PBE gives Cs<sub>2</sub>TiGe<sub>3</sub>O<sub>9</sub> (P6<sub>3</sub>/m) a calculated direct band gap of 3.067 eV.

HSE06@PBE predicts that GaAlO<sub>3</sub> (Pmn2<sub>1</sub>) (+1% biaxial strain in the (001) plane, other dimensions held) has a calculated direct band gap of 4.309 eV. Experimentally, GaAlO3 (alloy, R-3c) has a band gap of 6.45 eV (film, XPS energy-loss onset).

PBE predicts that LiMg<sub>6</sub>GaO<sub>8</sub> (P4/mmm) (+2% uniaxial strain along [110]) has a calculated direct band gap of 2.751 eV.

LAK gives GaAl<sub>4</sub>P<sub>5</sub> (Imm2) a calculated direct band gap of 2.392 eV.

HSE06@PBE gives HfSiO4 (Cmmm) (at 3 GPa) a calculated direct band gap of 3.802 eV.

PBE0@PBE gives GaAlPSb (Pmm2) (+2.25% shear strain between [010] and [001]) (remark: doubtful: the step to a band edge, which was taken from another method's bands, may not hold here) a calculated direct band gap of 1.660 eV.

PBEsol predicts that Pb2HfTiO6 (R3m) has a calculated direct band gap of 2.687 eV.

HSE06@PBE gives chalcopyrite CdGeP<sub>2</sub> (I-42d) (+1.5% uniaxial strain along [100], other dimensions held) a calculated direct band gap of 1.432 eV. As measured, unstrained CdGeP2 (chalcopyrite, I-42d) has a band gap of 1.8 eV (298 K).

HSE06@PBE gives InAlO3 (R3m) (-0.8% uniaxial strain along [0001]) a calculated direct band gap of 3.879 eV.

HSE06 gives PbGeSSe (R3m) a calculated direct band gap of 0.477 eV.

optB86b-vdW predicts that BaInP (I4<sub>1</sub>md) (at 3 GPa) (remark: doubtful: the gap is so narrow that the bands may be crossed or inverted) has a calculated direct band gap of 0.359 eV.

HSE06@PBE predicts that CsAu<sub>3</sub>Se<sub>2</sub> (P-3m1) (-1.5% biaxial strain in the (10-10) plane) has a calculated direct band gap of 2.300 eV.